GGA-PBEsol predicts that cubic Cs<sub>2</sub>GeH<sub>6</sub> (Fm-3m) has a volume of 17 Å³/atom.
In the lab, unstrained Nb (Im-3m) shows a plasma energy of 7.91 eV (from infrared Drude fit, optical) and a product of resistivity and mean free path of 3.7 10⁻¹⁶ Ω m² (the empirical constant of Goodman and Kuhn). r²SCAN gives bcc Nb (uniaxial strain ε = -2% along [110]) a N(E) within ~0.2 eV of E<sub>F</sub> of 1.445 states/eV per atom, a mean Fermi speed of 5.812 10⁵ m/s, a Drude ħω_p (rms average over x, y and z) of 9.279 eV, a directionally averaged resistivity–mean free path product of 3.941 10⁻¹⁶ Ω m², an energy relative to the unstrained structure of 1.466 meV per atom and a stress along the uniaxial loading direction (positive for tension) of -1.000 GPa.
GGA-PBE gives rock-salt SrSe a hole conductivity effective mass (directional harmonic mean) of 0.421 m₀.
PET-OMAD-S (machine-learned potential) predicts that trigonal TiRu<sub>3</sub>Al<sub>2</sub> (P-3m1) has an E<sub>f</sub> of -0.7 eV/atom.
In experiments on Cs2TeCl6 (Fm-3m), the volume is 31.65 Å³/atom (diffraction). PET-OMat-S (machine-learned potential) predicts that vacancy-ordered double perovskite Cs<sub>2</sub>TeCl<sub>6</sub> has a volume of 36 Å³/atom.
r²SCAN gives B2 RuAl (Pm-3m) an electron-phonon coupling parameter of 0.390 and an electron MFP at 300 K of 8.726 nm.
Experiment gives unstrained ZnS (sphalerite, F-43m) a band gap of 3.6 eV (at Γ). r²SCAN gives zinc-blende ZnS (F-43m) (+1.6% biaxial strain in the (001) plane) a calculated lowest direct bandgap of 2.575 eV.
PET-OMAD-S (machine-learned potential) predicts that trigonal HfMoC (P3m1) has a modulus of rigidity (Hill average) of 76.57 GPa, a Young's modulus (Voigt–Reuss–Hill average) of 204.2 GPa, a C11 of 375.1 GPa, a C12 of 108.2 GPa, a C13 of 124.8 GPa and a C33 of 371.0 GPa.
GGA-PBEsol gives trigonal Hf<sub>2</sub>NbCN<sub>2</sub> (P-3m1) a ρλ figure of merit for basal-plane transport of 8.009 10⁻¹⁶ Ω m², a c-axis resistivity–mean free path product of 13.18 10⁻¹⁶ Ω m², a ν (Hill average) of 0.234, a v<sub>L</sub> (polycrystal) of 6.698 km/s, a transverse sound velocity v<sub>t</sub> of the polycrystalline aggregate of 3.949 km/s and a θ<sub>D</sub> from elastic constants of 579.4 K.
r²SCAN gives cubic TaWMoRu (F-43m) a bulk modulus B of 283 GPa.
GGA-PBEsol gives trigonal HfNbN (P3m1) a density ρ of 11.11 g/cm³, a nearest-neighbor distance averaged over all atoms of 2.198 Å, a cell parameter a of 3.143 Å, a lattice parameter c of 4.986 Å and a mean bond length between the Nb site and its 3 nearest neighbours of 2.191 Å.
PET-OMat-S (machine-learned potential) predicts that purple plague (AuAl<sub>2</sub>) (Fm-3m) (+1.6% biaxial (110) strain at constant perpendicular cell length) has a frequency of the lowest Γ-point optical mode (negative values denote imaginary frequencies) of 184.5 cm⁻¹.
GGA-PBEsol gives MgGeN2 (R-3m) (-0.8% uniaxial strain along [0001]) a modulus of rigidity (Hill average) of 155.8 GPa, a Young's modulus (Voigt–Reuss–Hill average) of 372.2 GPa, a C11 of 456.9 GPa, a C12 of 115.1 GPa and a C13 of 61.97 GPa.
When BP (F-43m) is measured, the volume is 11.77 Å³/atom (diffraction). r²SCAN predicts that hexagonal BP (P-6m2) has a volume of 10 Å³/atom.
GGA-PBEsol predicts that hexagonal RbAuTe (P6<sub>3</sub>/mmc) (remark: without LO-TO splitting) has a highest-frequency Γ mode without LO–TO splitting of 118 cm⁻¹.
revPBE gives W3Ru (Pm-3m) a N(E) within ~0.2 eV of E<sub>F</sub> of 0.998 states/eV per atom and a mean Fermi speed of 5.618 10⁵ m/s.
vdW-DF2 gives Sr2NH (R-3m) an E<sub>f</sub> of -1.0 eV/atom.
RPBE predicts that orthorhombic VMoN<sub>2</sub> (Imm2) has a N(E) within ~0.2 eV of E<sub>F</sub> of 0.507 states/eV per atom and a mean Fermi speed of 3.790 10⁵ m/s.
In experiments on CaS (oldhamite, Fm-3m), the bulk modulus is 56.7 GPa (XRD under pressure). GGA-PBEsol gives rock-salt CaS (under an applied pressure of 1 GPa) a bulk modulus B of 66 GPa.
Experimentally, unstrained Ga0.5In0.5P (alloy, F-43m) has a band gap of 1.98 eV. GW (G₀W₀@PBE) gives CuAu-ordered InGaP2 (P-4m2) (+2% biaxial strain in the (001) plane, other dimensions held) a calculated lowest direct bandgap of 1.349 eV.
Experiment gives Ti2Ag (I4/mmm) a formation enthalpy of -6.901 kJ/mol (powder, direct synthesis calorimetry). GGA-PBEsol gives Ti2Ag (I4/mmm) an E<sub>f</sub> of -0.1 eV/atom.
In the lab, unstrained Sn (I41/amd) shows a volume of 27.06 Å³/atom (298 K, diffraction). GGA-PBEsol gives beta-Sn (I41/amd) (+2.4% biaxial strain in the (001) plane) a volume of 28 Å³/atom.
r²SCAN predicts that trigonal Cu<sub>2</sub>RhAg (P3m1) has a volume of 14 Å³/atom.
In experiments on BN (P-6m2), the optical gap is 6.04 eV (deep-UV cryogenic micro-photoluminescence of the exciton). GW (G₀W₀@PBE) predicts that BN (P-6m2) has a calculated band gap of 6.0 eV.